revPBE predicts that V2TaCrC4 [C2/m] has a magnetization M of 0.16 μB/atom. DFT-PBE gives ZnMn2O4 [I41/amd] (+1.2% uniaxial strain along [001]) (remark: not the ground state) a largest atomic spin magnetic moment of 3.827 μ_B. MEAM (force field) predicts that NiTi martensite (under biaxial strain of -3% in the (010) plane) (remark: doubtful: it relaxed to a cell whose proportions differ from the given one's by over 8%; without LO-TO splitting) has a top zone-centre optical mode of 304 cm^-1. PET-OMAD-S (machine-learned potential) gives InBN2 [#8] a lowest Γ-point phonon frequency excluding acoustic modes (imaginary reported as negative) of 85.13 cm^-1. DFT-PBE predicts that ordered HgS0.5Se0.5 [#115] (under biaxial strain of -0.5% in the (001) plane) has an energy difference ΔE with respect to the unstrained lattice of 0.186 meV/atom and an avg. in-plane stress (+ = tension) of -0.196 GPa. MACE-MPA-0 (machine-learned potential) gives NaHF2 [#166] (uniaxial strain ε = -2.4% along [0001]) an energy difference ΔE with respect to the unstrained lattice of 1.788 meV/atom and a uniaxial stress (tension positive) of -1.799 GPa. DFT-PBEsol gives Ba2ZrHfO6 [#123] a cell volume per atom of 14.5 Å³/atom. PBE+D3(BJ) gives AsGaSe2Te [R3m] a cell volume per atom of 23.5 Å³/atom. DFT (r2SCAN) gives Bi3ScO6 [P3m1] an effective mass of electrons of 0.61 mₑ. DFT (LDA) predicts that Zr2Fe3Ge [#194] (under biaxial strain of -1.2% in the (0001) plane) has a near-Fermi-level density of states (DOS, window half-width ≈ 0.4 eV) of 0.806 states/eV per atom, a spin polarization P close to the Fermi level of -14.20 %, a largest atomic spin magnetic moment of 1.324 μ_B, an energy difference ΔE with respect to the unstrained lattice of 4.874 meV/atom and an avg. in-plane stress (+ = tension) of -4.710 GPa. PET-OMat-S (machine-learned potential) predicts that CdHg4ZnSe6 [#8] has a K_0 of 44 GPa. PBEsol+U predicts that ordered Mg0.5Cd0.5Se [#160] (under an applied pressure of 4.5 GPa) has a hole conductivity effective mass (directional harmonic mean) of 0.319 mₑ. DFT-PBEsol predicts that tetragonal BaTiO3 (under biaxial strain of +1.2% in the (110) plane) has an effective mass of electrons of 0.64 mₑ. In the lab, BaTiO3 (P4mm) shows an electron mass of 6.5 m_e (n-type). r2SCAN+rVV10 gives AlP [#187] (remark: doubtful: it relaxed to a cell whose proportions differ from the given one's by over 8%) a K_0 of 51 GPa. Measurements on AlP (F-43m) find a bulk modulus of 95 GPa. SevenNet-0 (machine-learned potential) gives MgSnAs2 [R3m] a ΔH_f of -0.29 eV atom⁻¹. DFT-PBE gives beta-Si3N4 (under an applied pressure of 9 GPa) a direction-averaged optical dielectric constant of 4.206. When Si3N4 (P63/m) at ambient pressure is measured, the electronic permittivity is 4.